Calculated properties

| formula | symmetry | case | lab value | functional | atomic volume [A^3/atom] |
|---|---|---|---|---|---|
| orthorhombic YPt$_{4}$In | Cmc2$_{1}$, No. 36 | - | - | r²SCAN | 18 |
| monoclinic Zr$_{4}$V$_{3}$CrAs$_{4}$ | P2$_{1}$/m, No. 11 | - | - | r²SCAN | 17 |
| LiPN2 | I-42d | - | volume 9.31 Å³/atom (diffraction) | r²SCAN | 9 |
| orthorhombic Hf$_{2}$Se$_{5}$ | Pmm2, No. 25 | - | - | r2SCAN+rVV10 | 26 |
| BaV2O2F8 | P622 | - | - | HSE | 22 |
| tetragonal BaAu$_{2}$O$_{2}$ | I4$_{1}$/amd, No. 141 | - | - | r²SCAN | 19 |
| Nd2ZrVO6 | P21/c | - | - | r²SCAN | 13 |
| NiAl2TiO6 | R3 | - | - | r²SCAN | 9 |
| tetragonal CaF$_{2}$ (calcium fluoride) | I4$_{1}$/amd, No. 141 | - | CaF2 (Fm-3m): volume 13.59 Å³/atom (diffraction) | r²SCAN | 18 |
| tetragonal Mg$_{3}$Co$_{4}$Ge$_{3}$ | P4/mmm, No. 123 | - | - | r²SCAN | 16 |
| tetragonal HfCuGeAs | P4/nmm, No. 129 | - | - | r²SCAN | 16 |
| monoclinic Rh$_{2}$Si$_{2}$Se | P2/m, No. 10 | - | - | r2SCAN+rVV10 | 17 |
| orthorhombic BeMn$_{2}$F$_{6}$ | Pnma, No. 62 | - | - | r2SCAN+U | 11 |
| tetragonal ScTi$_{4}$Al$_{15}$ | I4/m, No. 87 | - | - | r²SCAN | 16 |
| hexagonal Ru$_{3}$Ir | P6$_{3}$/mmc, No. 194 | - | - | r²SCAN | 14 |
| tetragonal Li$_{3}$O | P4/nmm, No. 129 | - | - | r²SCAN | 11 |
| monoclinic In$_{2}$Ge$_{3}$N$_{4}$ | C2/m, No. 12 | - | - | r²SCAN | 15 |
| orthorhombic LaMnFeCrN$_{4}$ | Pmm2, No. 25 | - | - | r²SCAN | 11 |
| triclinic GeV$_{2}$Se$_{5}$ | P-1, No. 2 | - | - | r2SCAN+rVV10 | 22 |
| Pd3RhSe4 | P2/m | - | - | r²SCAN | 20 |
| triclinic In$_{16}$O$_{23}$(O$_{2}$) | P1, No. 1 | non-spin-polarized | - | r²SCAN | 13 |
| triclinic CaC$_{2}$As$_{2}$ | P-1, No. 2 | - | - | r2SCAN+rVV10 | 18 |
| Cr4TcMn5H10 | P4/mmm | - | - | r²SCAN | 7 |
| hexagonal Nb$_{9}$PdAs$_{7}$ | P-6, No. 174 | - | volume 16.84 Å³/atom (295 K, diffraction) | r²SCAN | 17 |
| cubic KWO$_{3}$ | Pm-3m, No. 221 | - | - | r²SCAN | 12 |
| Sc2Hf2Fe5Co3 | P-6m2 | - | - | r²SCAN | 14 |
| BiPd2ZrS6 | P-1 | - | - | r2SCAN+rVV10 | 23 |
| orthorhombic MgCrO$_{4}$ (magnesium chromate) | Cmcm, No. 63 | - | volume 11.78 Å³/atom (diffraction) | r²SCAN | 12 |
| monoclinic FeSi (iron monosilicide) | P2$_{1}$/c, No. 14 | - | - | r²SCAN | 11 |
| CrB-type YGe | Cmcm, No. 63 | - | - | r²SCAN | 23 |
| Cu2RhO2F | P-1 | - | - | r2SCAN+U | 12 |
| Si2Sb3 | P21/m | - | - | r2SCAN+rVV10 | 27 |